tetragonal Co₃Al₂Si [P4/mmm, no. 123], (110) surface, 3.9 Å thick
functional: r2SCAN meta-GGA
remark: doubtful
spin polarization near EF: -23.28 %

orthorhombic Ti₆InBi [Amm2, no. 38]
functional: r2SCAN meta-GGA
density of electronic states g(E) within roughly 0.4 eV on either side of the Fermi level: 1.191 states/eV per atom

trigonal CdZn₇S₇Se [P3m1, no. 156], Br atom occupying a Se lattice site, on 1 of 4 sublattice sites
functional: PET-OMat-S (machine-learned potential)
substitution energy E_sub: -0.20 eV

hexagonal Ta₂Nb₂MoP₅ [P-6m2, no. 187], Bi atom occupying a Ta lattice site, on 1 of 6 sublattice sites
functional: HISS
density of electronic states g(E) within roughly 0.4 eV on either side of the Fermi level: 0.255 states/eV per atom

tetragonal VMoO₅ [P4/n, no. 85]
functional: r2SCAN meta-GGA
density of electronic states g(E) within roughly 0.4 eV on either side of the Fermi level: 0.099 states/eV per atom
spin polarization near EF: 42.48 %
highest spin magnetic moment among all atomic sites: 0.871 μB
observed: ordered moment 0.41 μB (for V, 2 K, neutron powder diffraction)

GaAl2N3 [Cc], (010) surface, 14.1 Å film
functional: r2SCAN+rVV10+SOC
E_vac − E_CBM: 3.08 eV

tetragonal Sc₂RuIn [P4/mmm, no. 123]
functional: DFT (PBEsol)
density of electronic states g(E) within roughly 0.2 eV on either side of the Fermi level: 0.363 states/eV per atom

tetragonal Ta₄W₅Mo [P4/mmm, no. 123], Hf atom occupying a Ta lattice site (site 1 of 2), on 1 of 16 sublattice sites
functional: SG4
remark: doubtful: it includes the strain energy of another functional's geometry
substitution energy E_sub: 0.65 eV

hexagonal U₂OsAl₃ [P6₃/mmc, no. 194]
functional: mBEEF
density of electronic states g(E) within roughly 0.4 eV on either side of the Fermi level: 1.358 states/eV per atom
spin polarization near EF: 67.86 %
highest spin magnetic moment among all atomic sites: 2.507 μB

In5As4Sb [Cm], neutral In interstitial, 30-atom cell, from the pure elements
functional: SevenNet-l3i5 (machine-learned potential)
formation energy: 1.91 eV

monoclinic LuVO₄ [C2/c, no. 15]
functional: HSE06 hybrid DFT
length of lattice vector a: 4.970 Å
unit-cell parameter c: 11.05 Å

In4AlP4Sb [Imm2], (010) surface, 8.4 Å film
functional: r2SCAN meta-GGA
VBM depth below vacuum: 4.81 eV

tetragonal Cu₂ZnGeTe₄ [I-4, no. 82], Zr atom occupying a Cu lattice site (site 2 of 2), on 1 of 8 sublattice sites
functional: HSE06 hybrid DFT
calculated HOMO-LUMO energy gap ΔEHL: 0.000 eV

cubic Rh₄NiPt₃Ge₄ [P-43m, no. 215]
functional: PET-OMat-S (machine-learned potential)
transverse wave speed cT in a polycrystalline solid: 2.316 km/s
elastic Debye temperature θD: 307.7 K

rhombohedral Ta₃V₃Rh₂ [R32, no. 155], (10-10) surface, 8.0 Å thick
functional: r2SCAN meta-GGA
γ_surf: 3.00 J m-2

Ba2ScO4 [I4/mmm], (001) surface, 13.2 Å film
functional: AM05
remark: doubtful: it includes the strain energy of another functional's geometry
γ_surf: 0.54 J m-2